First-principles data

B32 LiIn by MS2 => atomic volume 19.6 Å³ per atom; vs measured: volume 19.53 Å³/atom (diffraction)
SrHI3O9 [P21/c] by LAK => atomic volume 15.4 Å³ per atom
skutterudite CeOs4P12 by BLYP => atomic volume 16.6 Å³ per atom
Cs2AgInCl6 double perovskite [No. 225] by BLYP => atomic volume 32.4 Å³ per atom; vs measured: volume 28.68 Å³/atom (213 K, diffraction)
NaAsSe2 [No. 61] by r²SCAN+D4 => atomic volume 26.1 Å³ per atom; vs measured: volume 26.13 Å³/atom (diffraction)
CuN3 [I41/a] by MS2 => atomic volume 13.0 Å³ per atom
cattierite (CoS2) by B3LYP => atomic volume 16.1 Å³ per atom; vs measured: volume 14.16 Å³/atom (295 K, diffraction)
SrZrO3 [Pnma] by optB88-vdW => atomic volume 14.0 Å³ per atom; vs measured: volume 13.79 Å³/atom (diffraction)
orthorhombic WTe2 by BEEF-vdW => atomic volume 27.9 Å³ per atom
VCl3 [No. 148] by optB88-vdW => atomic volume 22.2 Å³ per atom; vs measured: volume 22.62 Å³/atom (diffraction)
antifluorite Rb2O [No. 225] by PBE => atomic volume 27.0 Å³ per atom; vs measured: volume 25.52 Å³/atom (diffraction)
RuGa2 [No. 70] by MS2 => atomic volume 13.9 Å³ per atom
Ga4SnSe7 [No. 7] by revPBE => atomic volume 29.6 Å³ per atom; vs measured: volume 26.25 Å³/atom (293 K, diffraction)
Mn3Al2Si3O12 [No. 230] by r²SCAN+D3 (remark: D3 may have made this false) => atomic volume 9.7 Å³ per atom; vs measured: volume 9.79 Å³/atom (261 K, diffraction)
Re4Si7 [No. 8] by optB88-vdW => atomic volume 14.1 Å³ per atom
LuAu2 [No. 139] by optB86b-vdW => atomic volume 19.7 Å³ per atom
InF3 [No. 167] by r²SCAN+D4 => atomic volume 14.4 Å³ per atom; vs measured: volume 15.19 Å³/atom (diffraction)
alpha-CdSO4 by revTPSS => atomic volume 12.5 Å³ per atom; vs measured: volume 12.12 Å³/atom (diffraction)
BaV2O6·H2O [P212121] by PBEsol, at 300 K with vibrations, on the crystal relaxed again in that => atomic volume 13.7 Å³ per atom
RbCu2VS4 [Ama2] by HSE06+D3 => atomic volume 21.4 Å³ per atom; vs measured: volume 22.71 Å³/atom (293 K, diffraction)
orthorhombic As2O5 by optB88-vdW => atomic volume 12.6 Å³ per atom; vs measured: volume 12.07 Å³/atom (diffraction)
Cu2ZnSnSe4 [I-42m] by AM05 => atomic volume 22.8 Å³ per atom; vs measured: volume 22.93 Å³/atom (diffraction)
rock-salt NdN by PBE+D3 => atomic volume 16.9 Å³ per atom; vs measured: volume 17.08 Å³/atom (diffraction)
stannite Cu2ZnGeSe4 [I-42m] by r2SCAN => atomic volume 21.8 Å³ per atom; vs measured: volume 21.73 Å³/atom (diffraction)